We ran HSE on the (001) surface plane of B19 VPt in Pmma, #51 (film 4.7 angstroms in thickness) and found that its DOS near E_F (about ±0.2 eV) is 0.933 states/eV per atom.
When Bi substituting for Ta in TiTaMoRu in F-43m (1 in 8) is calculated with GGA-PBEsol, the DOS near E_F (about ±0.4 eV) is 0.724 states/eV per atom.
We ran HLE17 on the (010) surface plane of monoclinic Cl1 H2 Ho1 O2 in P21/m, #11 (film 3.6 angstroms in thickness) and found that its EA is 7.33 eV.
When W at the Ti position (W_Ti) in tetragonal Al4 Cu1 Ti1 in I4/mmm, #139 (site fraction 1/4) is calculated with HSE, the DOS near E_F (about ±0.4 eV) is 0.439 states/eV per atom.
When the (10-10) surface plane of hexagonal In3 Ni1 Sn2 Y3 in P-62m, #189 (film 19.5 angstroms in thickness) is calculated with r²SCAN, the DOS near E_F (about ±0.2 eV) is 0.480 states/eV per atom.
We ran HSE on FrAu2As in P21/m and found that its theoretical largest eigenvalue gap in the neighborhood of the Fermi level is 1.490 eV and its theoretical HOMO-LUMO energy gap ΔE_HL is 1.490 eV.
We ran r²SCAN on a neutral Li interstitial defect (Li_i) in tetragonal Cr1 K3 O8 in I-42m, #121 (24-atom supercell) and found that its net μ_spin per cell is 3 μB and its largest atomic spin magnetic moment is 1.802 μB.
We ran r²SCAN on orthorhombic Cd1 Cu2 S4 Si1 in Pmn21, #31 and found that its unit-cell parameter a is 7.610 angstrom, its lattice parameter b is 6.440 angstrom and its length of lattice vector c is 6.239 angstrom. As measured, Cd1 Cu2 S4 Si1 (Pmn21) has a = 7.609, b = 6.481, c = 6.249 Å (single crystal, 296 K, single-crystal XRD, on the paper's own axes).
We ran HSE on La at the Ca position (La_Ca) (18-fold site) in triclinic Ca3 Pt4 Zn7 in P-1, #2 (site fraction 1/6) and found that its DOS near E_F (about ±0.4 eV) is 0.336 states/eV per atom.
When a neutral Ge vacancy (site 9 of 14) in SnGe14Si in R3m (48-atom cell, from the pure elements) is calculated with PET-OMat-S (machine-learned potential), the defect formation energy is 2.22 eV.
We ran optB88-vdW on the (010) surface plane of monoclinic C6 Hf5 Sc1 in C2/m, #12 (film 14.7 angstroms in thickness) (remark: doubtful: it includes the strain energy of another functional's geometry) and found that its surface energy σ is 3.73 J m-2.
We ran rVV10 on a nanosheet of hexagonal Fe3 Ge1 Te2 in P63/mmc, #194 (2-layer slab) and found that its cleaving energy is 0.53 J m-2.